First-principles data

rVV10 predicts that TaWSn2S8 in P3m1 (remark: without LO-TO splitting) has a highest optical phonon frequency at Γ of 388 cm^-1.
HSE06 hybrid DFT gives PPbF7 in P-1 (remark: doubtful: it includes the strain energy of another functional's geometry) an E_form of -2.67 eV/atom.
HSE06 hybrid DFT gives Mg2HgZnSe4 in R3m (on the lattice of Mg2HgZnS4) a calculated energy gap of 1.94 eV.
GGA-PBEsol predicts that CoNi7 in P-6m2 has an E_form of 0.02 eV/atom.
r2SCAN meta-GGA predicts that InAlO3 in R3c (-1.5% biaxial strain in the (0001) plane, other dimensions held) has a mean nearest-neighbor separation of 1.909 angstrom, a shortest In–neighbor distance in the first coordination shell of 2.081 angstrom and a maximum first-shell bond length around indium of 2.266 angstrom.
r2SCAN meta-GGA predicts that BaHgSn in P63/mmc has an a of 4.949 angstrom, a unit-cell edge length c of 9.676 angstrom, a calculated density of 7.390 g/cc and a mean nearest-neighbor separation of 3.153 angstrom. Measurements on it find a = 4.862, c = 9.721 Å (diffraction).
r2SCAN meta-GGA gives ZrAgSi in I4/mmm an E_form of -0.52 eV/atom.
GGA-PBEsol gives BaCuSO6 in P312 a D(E) averaged from about 0.2 eV below to about 0.2 eV above E_F of 0.521 states/eV per atom, a spin polarization P close to the Fermi level of 67.46 % and a maximum site-projected spin moment of 0.342 Bohr magnetons.
AM05 gives B5P2AsSb2 in P1 (P1 order with 44% unlike pairs) a calculated energy gap of 0.84 eV.
MACE-MPA-0 (machine-learned potential) gives Cu6In2BiSb in P-6m2 an E_form of 0.17 eV/atom.
PET-OMat-S (machine-learned potential) gives Si3W2C2N3 in R3m (at 16 GPa) an atomic volume of 8.6 Å^3/atom.
M06-SX predicts that Li3LaAs2 in P-3m1 has a calculated energy gap of 0.94 eV.